First-principles data

DFT-r2SCAN predicts that TaVGa intermetallic [Imma, #74] has a cell length a of 4.945 Å, a length of lattice vector b of 5.049 Å, a lattice parameter c of 7.255 Å, a mass per unit volume of 11.06 g/cm³ and a mean nearest-neighbor separation of 2.639 Å. DFT-r2SCAN gives Ca2Rh intermetallic [I4/mmm, #139] a cell length a of 3.459 Å, a lattice parameter c of 13.52 Å, a mass per unit volume of 3.758 g/cm³ and a mean nearest-neighbor separation of 2.949 Å. DFT-HSE06 gives Rb3K2AgSb2 [R-3m] a cell length a of 6.130 Å, a lattice parameter c of 29.50 Å, a mass per unit volume of 3.560 g/cm³, a mean nearest-neighbor separation of 3.316 Å and an average distance between each Sb atom and its closest neighbour of 2.694 Å. DFT-r2SCAN predicts that hexagonal Ga2S3 has a cell length a of 6.476 Å, a lattice parameter c of 18.14 Å, a mass per unit volume of 3.562 g/cm³ and a first-shell Ga bond distance (max.) of 2.335 Å. Experiment gives it a = 6.385, c = 18.04 Å (diffraction structure determination). Experiment gives Ga2S3 (Cc) a density of 3.7 g/cm³. DFT-r2SCAN predicts that LuScTi4Co6 intermetallic [I4/mmm, #139] (at 7.5 GPa) has a cell length a of 4.231 Å, a lattice parameter c of 18.32 Å, a mass per unit volume of 7.743 g/cm³, a mean nearest-neighbor separation of 2.554 Å, a distance from cobalt to the closest atom in its first coordination shell of 2.494 Å and a first-shell Co bond distance (max.) of 2.992 Å. DFT-r2SCAN gives ordered Ga0.5Al0.5As0.5Sb0.5 [P3m1, #156] a cell length a of 4.172 Å, a lattice parameter c of 13.75 Å, a mass per unit volume of 4.700 g/cm³ and a mean nearest-neighbor separation of 2.528 Å. DFT-HSE06 predicts that Mg3MoP4 [Pmn21] (+1% uniaxial strain along [100]) has a cell length a of 8.217 Å, a length of lattice vector b of 7.044 Å, a lattice parameter c of 6.533 Å, a mass per unit volume of 2.571 g/cm³, a mean nearest-neighbor separation of 2.373 Å and a distance from magnesium to the closest atom in its first coordination shell of 2.537 Å. DFT-r2SCAN predicts that hafnium sulfide (HfS) [P6_3/mmc, #194] has a cell length a of 3.333 Å, a lattice parameter c of 7.050 Å, a mass per unit volume of 10.31 g/cm³, a mean nearest-neighbor separation of 2.609 Å and an average distance from Hf to its 6 nearest neighbors of 2.609 Å. DFT-r2SCAN predicts that cobalt silicide (CoSi) [P2_1/c, #14] has a cell length a of 4.317 Å, a length of lattice vector b of 4.337 Å, a lattice parameter c of 5.139 Å, a mass per unit volume of 6.851 g/cm³, a mean nearest-neighbor separation of 2.281 Å and an angle between the a and c axes of the conventional cell of 118.7 deg. In experiments on CoSi (P213), the density is 6.58 g/cm³. DFT-r2SCAN predicts that ordered In0.75Al0.25Sb0.25P0.75 [Pmm2, #25] has a cell length a of 4.231 Å, a length of lattice vector b of 8.387 Å, a lattice parameter c of 5.972 Å, a mass per unit volume of 4.593 g/cm³ and a mean nearest-neighbor separation of 2.501 Å. DFT-HSE06 gives Al4ZnSb4S [R3m, #160] a cell length a of 4.298 Å, a lattice parameter c of 51.90 Å, a mass per unit volume of 4.155 g/cm³, a mean nearest-neighbor separation of 2.562 Å, a distance from zinc to the closest atom in its first coordination shell of 2.590 Å and a first-shell Zn bond distance (max.) of 2.601 Å. DFT-r2SCAN gives SrC2-II [C2/c, #15] a cell length a of 7.041 Å, a length of lattice vector b of 4.458 Å, a mass per unit volume of 3.207 g/cm³, a mean nearest-neighbor separation of 1.754 Å and an average distance from Sr to its 8 nearest neighbors of 2.877 Å. In the lab, it shows a = 7.045, b = 4.468, c = 7.684 Å (powder X-ray diffraction, on the paper's own axes). In the lab, SrC2 (I4/mmm) shows a density of 3.26 g/cm³ (X-ray density). DFT-r2SCAN predicts that silver indium selenide (AgInSe2) [R-3m, #166] (uniaxial strain ε = -1.5% along [1-100]) has a cell length a of 3.924 Å, a lattice parameter c of 20.01 Å, a mass per unit volume of 7.040 g/cm³, a mean nearest-neighbor separation of 2.784 Å, a distance from selenium to the closest atom in its first coordination shell of 2.759 Å and a first-shell Se bond distance (max.) of 2.870 Å. Measurements on AgInSe2 (α-NaFeO2 type, R-3m) find a = 3.947, c = 19.884 Å (300 K, high-pressure phase, metastable at 1 bar). Measurements on unstrained AgInSe2 (chalcopyrite, I-42d) find a density of 5.81 g/cm³ (X-ray). DFT-r2SCAN predicts that In3Al2P5 [R3m] has a cell length a of 4.052 Å, a lattice parameter c of 49.78 Å, a mass per unit volume of 3.894 g/cm³ and a mean nearest-neighbor separation of 2.450 Å. DFT-r2SCAN gives Sr2PbO4-type SnCd2O4 (uniaxial strain ε = +0.75% along [001]) a cell length a of 5.582 Å, a length of lattice vector b of 9.897 Å, a lattice parameter c of 3.224 Å, a mass per unit volume of 7.599 g/cm³, a mean nearest-neighbor separation of 2.129 Å and a distance from oxygen to the closest atom in its first coordination shell of 2.049 Å. Measurements on SnCd2O4 (Pbam) find a = 5.546, b = 9.888, c = 3.193 Å (diffraction, on the paper's own axes). DFT-r2SCAN predicts that magnesium copper tin selenide (MgCu2SnSe4) [P-42m, #111] has a cell length a of 5.795 Å, a lattice parameter c of 5.715 Å, a mass per unit volume of 5.070 g/cm³ and a mean nearest-neighbor separation of 2.461 Å. Measurements on MgCu2SnSe4 (tetragonal, I-42m) find a density of 5.188 g/cm³ (directly measured density). DFT-r2SCAN predicts that hafnium gallium silicide (Hf4GaSi) [I422, #97] has a cell length a of 6.628 Å, a lattice parameter c of 5.208 Å, a mass per unit volume of 11.78 g/cm³, a mean nearest-neighbor separation of 2.751 Å and an average distance from Si to its 10 nearest neighbors of 2.781 Å. DFT-r2SCAN gives B4P2AsSb [Amm2, #38] a cell length a of 3.371 Å, a length of lattice vector b of 6.753 Å, a lattice parameter c of 9.604 Å, a mass per unit volume of 4.585 g/cm³, a mean nearest-neighbor separation of 2.024 Å and a distance from arsenic to the closest atom in its first coordination shell of 2.076 Å. DFT-r2SCAN predicts that zirconium silver oxide (ZrAg5O3) [P31m, #157] has a cell length a of 5.406 Å, a lattice parameter c of 5.455 Å, a mass per unit volume of 8.161 g/cm³ and a mean nearest-neighbor separation of 2.240 Å. DFT-HSE06 predicts that hafnium zirconium carbide (HfZr2C3) [P3m1, #156] has a cell length a of 3.577 Å, a lattice parameter c of 8.764 Å, a mass per unit volume of 6.787 g/cm³, a mean nearest-neighbor separation of 2.187 Å, a distance from carbon to the closest atom in its first coordination shell of 2.178 Å and a first-shell C bond distance (max.) of 2.198 Å. DFT-HSE06 gives ilmenite-type SnZnO3 [R-3, #148] a cell length a of 5.293 Å, a lattice parameter c of 14.12 Å, a mass per unit volume of 6.750 g/cm³, a mean nearest-neighbor separation of 2.033 Å, a distance from oxygen to the closest atom in its first coordination shell of 2.033 Å and a first-shell O bond distance (max.) of 2.309 Å. When it is measured, a = 5.284, c = 14.091 Å (powder, X-ray diffraction). DFT-HSE06 predicts that Cd4Zn2SeTe5 [P3m1, #156] (+1.5% biaxial strain parallel to (0001)) has a cell length a of 4.557 Å, a lattice parameter c of 21.84 Å, a mass per unit volume of 5.485 g/cm³, a mean nearest-neighbor separation of 2.716 Å, a distance from cadmium to the closest atom in its first coordination shell of 2.737 Å and a first-shell Cd bond distance (max.) of 2.839 Å. DFT-HSE06 predicts that ordered ZnSe0.5Te0.5 [P3m1, #156] (at 0.5 GPa) has a cell length a of 4.174 Å, a lattice parameter c of 20.54 Å, a mass per unit volume of 5.424 g/cm³, a mean nearest-neighbor separation of 2.529 Å, a distance from zinc to the closest atom in its first coordination shell of 2.463 Å and a first-shell Zn bond distance (max.) of 2.657 Å. DFT-r2SCAN predicts that Nb2Pd [I4/mcm] (-1.6% biaxial strain in the (001) plane) has a cell length a of 6.271 Å, a lattice parameter c of 5.215 Å, a mass per unit volume of 9.465 g/cm³, a mean nearest-neighbor separation of 2.633 Å, a distance from palladium to the closest atom in its first coordination shell of 2.608 Å and a first-shell Pd bond distance (max.) of 2.723 Å.